Compound	Space group	Case	Theory	Remark	Result	expt.
Zn2CaP2	P-3m1, no. 164	-3% axial strain in the [0001] direction	PET-MAD-S 1.6+D3(BJ) (machine-learned potential)	-	average volume per atom 18.3 Å³/atom	unstrained Zn2CaP2 (P-3m1): volume 19.31 Å³/atom (diffraction)
ordered Ga0.5Al0.5Sb	P3m1, no. 156	biaxial ε∥ = -0.5%, (10-10) plane	PET-OMAD-S (machine-learned potential)	-	strain energy 0.445 meV/atom; mean biaxial stress (tension positive) -0.495 GPa	-
ZrSiC2	R3m, no. 160	-	PET-MAD-S 1.6 (machine-learned potential)	doubtful: the cell is unstable against strain in DFT	B0 157 GPa	-
Al4ScYN6	Cm, no. 8	biaxial ε∥ = +1.5%, (001) plane	r2SCAN	-	longest Sc–neighbour distance in the first coordination sphere 2.217 angstrom; out-of-plane strain normal to (001) -2.287 %	-
2H delafossite AlAuO2	-	+1% biaxial strain in (0001), no Poisson relaxation	PBE	-	calculated bandgap energy 0.69 eV	-
AlNb6SiC4	P-6m2, no. 187	-	PBEsol	-	average volume per atom 13.0 Å³/atom	-
MoTe2	-	sheet	PBE+rVV10L	doubtful: it includes the strain energy of another functional's geometry	heat of formation -0.16 eV per atom	-
ordered Mg0.5Zn0.5Te	P3m1, no. 156	+2.4% biaxial strain in (0001), no Poisson relaxation	CHGNet 0.3.0 (machine-learned potential)	-	strain energy 9.642 meV/atom; mean biaxial stress (tension positive) 1.858 GPa	-
Re3Gd2Ge2Si2	P21/c, no. 14	-	PBE+U	-	net spin moment 1.56 μ_B/atom	-
SrLi4Se2I2	P4/mmm, no. 123	-	mBJ	-	calculated bandgap energy 2.93 eV	-
cubic perovskite cadmium metatitanate	-	-	PBE	-	average volume per atom 11.8 Å³/atom	volume 10.55 Å³/atom (diffraction)
TiWSi2	Pmm2, no. 25	biaxial ε∥ = -1%, (001) plane	r2SCAN	-	average volume per atom 14.4 Å³/atom	-
SnSi5C6	C2, no. 5	pressure: 10 GPa	GFN1-xTB (tight binding)	-	average volume per atom 11.0 Å³/atom	-
VTi2HfO8	P2, no. 3	-1% axial strain in the [010] direction	LDA	-	maximum atom-resolved spin moment 0.787 μB; strain energy 0.576 meV/atom; uniaxial stress (+ tensile, − compressive) -1.529 GPa	-
In7EuSr2	Cmcm, no. 63	-	PBE+U	-	maximum atom-resolved spin moment 6.760 μB	-
Rb2FBr	P4/mbm, no. 127	-1% axial strain in the [100] direction	PBE	-	strain energy 0.257 meV/atom; uniaxial stress (+ tensile, − compressive) -0.245 GPa	-